Simulation summary

We ran DFT (r2SCAN) on Ni$_2$Si$_3$ in P$\bar{3}$m1 and found that its mean atomic volume is 12.4 Å³ per atom.
Experimentally, ZnIn2Se4 (I-4) has a volume of 26.60 Å³/atom (diffraction). We ran r2SCAN+rVV10 on defect chalcopyrite ZnIn$_2$Se$_4$ and found that its mean atomic volume is 26.8 Å³ per atom.